Computed values

formula; space group; case; expt.; functional; remark; highest zone-center phonon [cm⁻¹]
monoclinic ordered Sn0.5Ge0.5O2; P2/c; (100) in-plane biaxial strain of -3.6%; -; DFT (PBEsol); without LO-TO splitting; 790
V2CN; P4/mmm; -; -; vdW-DF-C09; without LO-TO splitting; 620
ferroelectric LiTaO3; R3c; -; -; DFT (PBEsol); without LO-TO splitting; 906
tetragonal ordered Hf0.5Ti0.5O2; P-4m2; -; -; SevenNet-0 (machine-learned potential); without LO-TO splitting; 664
hexagonal Al4B4N4As3P; P-6m2; (0001) in-plane biaxial strain of +4.5%; -; PBE+D3(BJ); without LO-TO splitting; 841
YTe; P-6m2; +2.25% biaxial strain in the (0001) plane; -; MACE-MPA-0 (machine-learned potential); without LO-TO splitting; 131
tetragonal Th2GaH4; I4/mcm; -; -; MACE-MPA-0 (machine-learned potential); without LO-TO splitting; 1209
InLiO; P4/mmm; -0.8% biaxial strain in the (110) plane; -; PET-MAD-S 1.6 (machine-learned potential); without LO-TO splitting; 364
trigonal ordered Si0.5Ge0.5; P-3m1; (11-20) biaxial strain, ε∥ = +2.4%, ε⊥ = 0; Si0.5Ge0.5 (diamond-type random alloy, Fd-3m): highest zone-centre phonon = 490 cm⁻¹ (film, 300 K, Raman scattering); DFT (PBE); without LO-TO splitting; 449
tetragonal ordered Hf0.25Ti0.75; P4/mmm; -; -; PET-OMAD-S (machine-learned potential); without LO-TO splitting; 210
trigonal MnVAsSb; P3m1; -; -; SevenNet-l3i5 (machine-learned potential); without LO-TO splitting; 219
Zr2N2S; P63/mmc; +3% uniaxial strain along [1-100], other dimensions held; -; DFT-LDA; without LO-TO splitting; 643
tetragonal ordered Si0.5Ge0.25Sn0.25; P-4m2; (001) biaxial strain, ε∥ = +2.4%, ε⊥ = 0; -; GFN1-xTB (tight binding); without LO-TO splitting; 331
tetragonal ordered HgSe0.2Te0.8; I-4; -; -; PET-OMat-S+D3(BJ) (machine-learned potential); without LO-TO splitting; 156
chalcopyrite silver aluminum selenide; -; 1.5 GPa; -; DFT (PBE); without LO-TO splitting; 353
α-cesium chloride; Pm-3m; (001) in-plane biaxial strain of +0.5%; CsCl (Pm-3m): highest zone-centre phonon = 101 cm⁻¹ (film, far-infrared transmission); DFT (PBE); without LO-TO splitting; 73
Ga3PAs2; Cm; +2% uniaxial strain along [010]; -; DFT (PBE); without LO-TO splitting; 333
trigonal AgNiAl3; P3m1; -; -; EAM (force field); without LO-TO splitting; 297
InAlSb2; P-4m2; +1.6% uniaxial strain along [001]; -; r2SCAN meta-GGA; without LO-TO splitting; 312
orthorhombic MgFeF4; Cmmm; under uniaxial strain of -1.5% in the [001] direction; -; PET-OMat-S (machine-learned potential); without LO-TO splitting; 484
rhombohedral gallium(II) sulfide; R3m; -; GaS (3-layer polytype, R3m): highest zone-centre phonon = 358.7 cm⁻¹ (nanostructure, Raman); PET-MAD-S 1.6+D3(BJ) (machine-learned potential); without LO-TO splitting; 365
cubic Fe4As; P-43m; -; -; PET-OMat-S (machine-learned potential); without LO-TO splitting; 365
PbSi2C3; P3m1; -; -; PET-OMat-S (machine-learned potential); without LO-TO splitting; 849
orthorhombic ordered Hf0.5Ti0.5Si0.5Ge0.5; Pmmm; -; -; DFT (PBEsol); without LO-TO splitting; 314